HSE06 predicts that Ga27As25N2 in P1, no. 1 has a computed band gap of 0.8 eV. HSE06 gives double perovskite Ba2TmNbO6 (remark: 4f levels left out) a computed band gap of 4.5 eV. r2SCAN predicts that V7Ga in I4/mmm, no. 139 (NM calculation) has a computed band gap of 0.0 eV. r²SCAN+rVV10 gives CoIn31Sn16Se16 in P2 a computed band gap of 0.1 eV. HSE06 gives CaGaP in P4/nmm, no. 129 a computed band gap of 0.0 eV. LDA predicts that Hf3Ni2Si3 in Cmcm, no. 63 has a computed band gap of 0.0 eV. HSE06 gives ordered Cd0.5Zn0.5Se in I-42d, no. 122 a computed band gap of 1.9 eV. As measured, Cd0.5Zn0.5Se (alloy, F-43m) has a band gap of 2.1 eV (experimental value quoted from Adachi's 2009 compilation). HSE06 predicts that monoclinic GaAlO3 has a computed band gap of 5.2 eV. Measurements on GaAlO3 (alloy, R-3c) find a band gap of 6.45 eV (film, XPS energy-loss onset). TASK gives SrYScTe4 in P2/m a computed band gap of 1.2 eV. HSEsol gives Sc3MoN4 in I-43m, no. 217 a computed band gap of 1.6 eV. r2SCAN gives Pd7In5 in C2/m a computed band gap of 0.0 eV. HSE06 predicts that GeO2 in Ibam, no. 72 has a computed band gap of 5.4 eV. In experiments on GeO2 (rutile, P42/mnm), the band gap is 4.68 eV (10 K, optical absorption). HSE06 predicts that rock-salt MgSe in Fm-3m, no. 225 has a computed band gap of 2.7 eV. When MgSe (zinc blende, F-43m) is measured, the band gap is 4.05 eV (300 K). GW (G0W0 from HSE06) predicts that In4SnSe8 in R3m, no. 160 (start: HSE06) has a computed band gap of 0.8 eV. HSE06 gives Mg7Cd16Zn8VSe32 in P1 a computed band gap of 1.2 eV. an optimally tuned hybrid with spin-orbit coupling gives Y2ZrO5 in Cmc2_1, no. 36 a computed band gap of 7.1 eV. HSE06 predicts that chalcopyrite AgAlTe2 has a computed band gap of 2.1 eV. Measurements on AgAlTe2 (I-42d) find a band gap of 2.27 eV (300 K, room-temperature measurement quoted from Tell et al.). r²SCAN+rVV10 predicts that Er2Mg3In3 in Pmmm, no. 47 (remark: 4f levels left out) has a computed band gap of 0.0 eV. r2SCAN gives YSeS in Immm, no. 71 a computed band gap of 0.7 eV. r2SCAN predicts that monoclinic Co4Al13 in C2/m has a computed band gap of 0.0 eV. HSE06 predicts that Ag8Cu8Hg8MnGe7S32 in I-4, no. 82 has a computed band gap of 0.0 eV. an optimally tuned hybrid with spin-orbit coupling predicts that ordered CdTe0.75Se0.25 in Pmm2, no. 25 has a computed band gap of 1.5 eV. HSE06 predicts that orthorhombic Y2W3O12 has a computed band gap of 6.2 eV. HSE06 gives Ga2Te2S in Imm2 a computed band gap of 2.2 eV.